1. HfSnZr2O6S2 [Fmm2, orthorhombic]: DFT-r2SCAN theoretical band gap 2.50 eV
2. B2NP [P3m1, trigonal]: DFT (LDA) theoretical band gap 0.16 eV
3. CuCrHfSe4 [P2/m, monoclinic], +1% uniaxial strain along [001]: DFT-PBEsol theoretical band gap 0.00 eV
4. Sr2TiSnO6 [Fm-3m, cubic]: r²SCAN0 theoretical band gap 5.99 eV
5. SnIn [C2/m, monoclinic], on the lattice of AgIn: WC theoretical band gap 0.00 eV [experiment: unstrained SnIn (phase not stated): band gap 0 eV (a metal, no gap)]
6. Co3Pd3In2Sn2 [Pmm2, orthorhombic], on the lattice of Co3Pd3In2Bi2: revPBE theoretical band gap 0.00 eV
7. LiBi [P4/mmm], +2.4% uniaxial strain along [100], other dimensions held: LDA (VWN)+SOC theoretical band gap 0.00 eV [experiment: unstrained LiBi (P4/mmm): band gap 0 eV (a metal, no gap)]
8. zircon-type scandium phosphate, -1% biaxial strain in the (001) plane: DFT-HSE06 theoretical band gap 6.76 eV [experiment: unstrained ScPO4 (I41/amd): band gap 7.2 eV]